Computed values

We ran MACE-MPA-0 (machine-learned potential) on cesium niobate (CsNbO3) [P4mm] and found that its modulus of rigidity (Hill average) is 19.66 GPa, its Hill-averaged Young's modulus is 52.91 GPa, its elastic stiffness c11 is 96.82 GPa, its elastic stiffness c12 is 86.39 GPa, its elastic stiffness c13 is 35.91 GPa and its elastic stiffness c33 is 57.07 GPa. When Au2TiMg [P6_3/mmc] (in the unit cell of MgScAu2) is calculated with vdW-DF, the density of states N(E) averaged over approximately E_F ± 0.2 eV is 0.757 states/eV per atom. We ran GGA-PBEsol on SrLaPd2As2 [P-3m1] and found that its formation energy from the elements is -1.1 eV per atom. When RuTi3 [Pm-3n] is calculated with rMS-RPBEl, the formation energy from the elements is -0.3 eV per atom. We ran GGA-PBEsol on KAuC2 [P42/mmc] and found that its mean atomic volume is 24 Å³ per atom. We ran r²SCAN on B7N4P3 [I-4m2] (pressurized to 1.5 GPa) and found that its lowest zone-centre optic mode frequency (negative when imaginary) is 194.0 1/cm, its average κ_L at 300 K is 108.1 W/(m·K), its κ_ph(300 K) perpendicular to the c axis is 131.0 W/(m·K) and its average lattice thermal conductivity of the isotopically pure crystal at 300 K is 117.6 W/(m·K). When Mo2W2S7Se [P3m1] is calculated with GFN1-xTB (tight binding) (remark: doubtful: it relaxed to a cell whose proportions differ from the given one's by over 8%), the lowest zone-centre optic mode frequency (negative when imaginary) is 13.95 1/cm. We ran LDA on Zn3TeS2 [I212121] (+2% biaxial strain in the (001) plane) and found that its strain energy per atom is 5.670 meV/atom and its direction-averaged in-plane stress σ_ip (positive for tension) is 2.279 GPa. We ran LDA on NbTiN2 [Pmc21] (on the lattice of NbMoN2) and found that its density of states N(E) averaged over approximately E_F ± 0.2 eV is 0.626 states/eV per atom. We ran r²SCAN on rock-salt ZrN [Fm-3m] (-1.5% biaxial strain in the (111) plane) and found that its e-ph resistivity at 300 K (I ∥ ab) is 13.70 micro-ohm cm, its phonon-limited electrical resistivity ρ_c at 300 K is 13.91 micro-ohm cm, its electron-phonon coupling parameter is 0.805 and its mean free path of electrons at 300 K is 5.136 nm. When unstrained ZrN (Fm-3m) is measured, the electron–phonon coupling constant is 0.627 (by McMillan's formula from the critical temperature). When unstrained ZrN (NaCl type, Fm-3m) is measured, the resistivity is 13.6 μΩ cm (298 K). When unstrained ZrN (fcc, Fm-3m) is measured, the resistivity is 21 μΩ cm. We ran r²SCANh on RuNO2F6 [Cmmm] (at 3 GPa) and found that its magnetic moment is 0.3 Bohr magnetons per atom. When AuAgCs3I [I4/mmm] is calculated with AM05, the mean atomic volume is 43 Å³ per atom.